Computed values

compound, space group, case, experiment, functional, remark, result
VIrSn, "P2₁/c, no. 14", -, -, GGA-PBE, -, largest atomic spin magnetic moment 1.600 μ_B
Mg3MnO4, C2/m, -, -, LDA+U, -, largest atomic spin magnetic moment 4.552 μ_B
VNF, Cmmm, -, -, GGA-PBEsol, not the ground state; doubtful, largest atomic spin magnetic moment 1.044 μ_B
NaMn7O7F, P3m1, -, -, GGA-PBE, not the ground state, largest atomic spin magnetic moment 4.007 μ_B
Ba₂La₂MnO₆, "I4/mmm, no. 139", -0.5% uniaxial strain along [110], -, PW91, -, largest atomic spin magnetic moment 3.630 μ_B
MgMnB3O7, Cmme, -, -, PBE+U, -, largest atomic spin magnetic moment 3.880 μ_B
NaVSiO4, Cmcm, -, -, PBE+U, -, largest atomic spin magnetic moment 1.910 μ_B
manganese selenide, "P6₃/mmc, no. 194", +1.5% biaxial strain in the (10-10) plane, -, GGA-PBE, -, largest atomic spin magnetic moment 3.967 μ_B; E_strained − E_unstrained 2.446 meV atom⁻¹; mean in-plane stress (negative in compression) 1.635 GPa
silver chromium diselenide, "R-3m, no. 166", -, "AgCrSe2 (R3m): ordered moment = 2.55 μB (for Cr, powder neutron diffraction)", r²SCAN, -, largest atomic spin magnetic moment 3.197 μ_B
cubic perovskite lanthanum ferrite, -, at 4 GPa, "LaFeO3 (Pnma) at ambient pressure: ordered moment = 3.77 μB (powder, for Fe, time-of-flight neutron diffraction)", GGA-PBE, doubtful, largest atomic spin magnetic moment 2.412 μ_B
Ge₂MoCrTe₆, -, "2D sheet, +0.5% uniaxial strain in its plane, at right angles to a shortest lattice vector", -, rVV10, -, largest atomic spin magnetic moment 3.145 μ_B
CaMn₂PbO₆, "Amm2, no. 38", -, -, r²SCAN, -, largest atomic spin magnetic moment 2.860 μ_B
Mg₄MnNi, "P6₂22, no. 180", -, -, GGA-PBE, -, largest atomic spin magnetic moment 3.460 μ_B
Na₂Li₃NiF₈, "C2/m, no. 12", -, -, PBE+U, -, largest atomic spin magnetic moment 2.330 μ_B
TiReS₃Se, "P3m1, no. 156", -, -, PBE+D3(BJ), -, largest atomic spin magnetic moment 0.396 μ_B
Rb₄MnO₄, "P-1, no. 2", -, -, r²SCAN, -, largest atomic spin magnetic moment 2.700 μ_B